First-principles data

When rhombohedral Sc2InGaO6 in R3, rhombohedral (+2% (11-20) biaxial strain) is calculated with GGA-PBEsol, the computed band gap is 3.55 eV.
When monoclinic YIn2N3 in C2/c, monoclinic (-1.5% (001) biaxial strain) is calculated with PBE0@PBE, the computed band gap is 2.55 eV.
We ran GGA-PBE on TiAl in P-6m2 and found that its density of states within about 0.2 eV of the Fermi level is 1.278 states/eV per atom and its mean Fermi velocity is 2.890 10⁵ m/s.
We ran r²SCAN on monoclinic Mg2CdZnO4 in Pm, monoclinic and found that its mean electron mass is 0.28 electron masses.
We ran PET-OMAD-S (machine-learned potential) on rhombohedral SnSi4CGe4 in R3m, rhombohedral and found that its energy of formation is 0.27 eV per atom.
When monoclinic MnRhSb6 in C2/m, monoclinic is calculated with GGA-PBEsol, the volume is 24.5 Å³ per atom.
When trigonal Ga5AlP6 in P3m1, trigonal (+0.5% axial strain in the [1-100] direction) is calculated with GGA-PBE, the lattice constant a is 3.894 Å, the lattice constant c is 19.17 Å, the density is 3.716 g/cm³, the mean distance to the nearest neighbour is 2.382 Å, the shortest distance from P to its first shell of neighbours is 2.379 Å and the longest distance from P to its first shell of neighbours is 2.394 Å.
We ran LDA on hexagonal Zr2Al3C4 in P63/mmc, hexagonal and found that its density of states within about 0.4 eV of the Fermi level is 0.113 states/eV per atom.
When a 2D sheet of Cr4S3OBr4 (biaxially strained in plane by +0.5%) is calculated with GGA-PBEsol, the net moment is 1.00 μB per atom.
We ran LDA on tetragonal SrAlS2F in P4/mmm, tetragonal and found that its elastic constant C44 is 58.38 GPa.
We ran LDA+U on MnPS3 in C2/m (+0.75% uniaxial strain along [010]) (remark: doubtful: the result may have an error that comes from the set-up or the analysis) and found that its largest spin moment on one atom is 4.347 μB. Measurements on unstrained MnPS3 (C2/m) find an ordered moment of 4.43 μB (for Mn, by neutron diffraction).
When Sn4Ge4SeTe7 in Cm (-0.75% biaxial strain in the (100) plane) is calculated with r²SCAN, the lattice constant a is 30.40 Å, the lattice constant b is 4.275 Å, the lattice constant c is 7.448 Å, the density is 5.980 g/cm³, the mean distance to the nearest neighbour is 2.827 Å and the shortest distance from Se to its first shell of neighbours is 2.573 Å.
We ran r²SCAN on orthorhombic WTiSi2 in Pmm2, orthorhombic (+2% (001) biaxial strain) and found that its longest distance from Ti to its first shell of neighbours is 3.128 Å and its strain normal to the (001) plane is -2.043 %.
We ran GGA-PBE on tetragonal MgPb2Hg3S6 in P4/mmm, tetragonal and found that its volume is 23.1 Å³ per atom.
When L12 LaPb3 is calculated with PET-OMat-S (machine-learned potential), the volume is 30.9 Å³ per atom. In the lab, it shows a volume of 29.52 Å³/atom (diffraction).
We ran PBE+U on Bi2Cr2O7 in Fd-3m and found that its volume is 13.8 Å³ per atom.
We ran LDA on CuInSe2 in P-4m2 and found that its volume is 24.0 Å³ per atom. Measurements on CuInSe2 (I-42d) find a volume of 24.26 Å³/atom (diffraction).
When a sheet of Cd3ZnCl8 is calculated with AM05, the ionization potential is 7.69 eV.
We ran GGA-PBEsol on In6As5Sb in P3m1 (-4.5% biaxial strain in the (11-20) plane) and found that its strain normal to the (11-20) plane is 3.862 %.
We ran HSEsol on trigonal GeSc4Te7 in P-3m1, trigonal and found that its computed smallest direct gap is 1.782 eV.
When monoclinic RbAlBr4 in P21/c, monoclinic is calculated with GGA-PBEsol, the mean electronic relative permittivity is 3.608 and the long-wavelength refractive index (mean over directions) is 1.899.
We ran r²SCAN on trigonal SrGaSnH in P3m1, trigonal (remark: without LO-TO splitting) and found that its top optical phonon is 1246 cm⁻¹.
We ran PET-OMAD-S (machine-learned potential) on monoclinic Sc4InBN6 in Cm, monoclinic and found that its energy of formation is -1.23 eV per atom.
When PbHgZn2Te4 in Cm is calculated with GGA-PBEsol, the hole mass (harmonic mean over directions) is 0.246 m_e.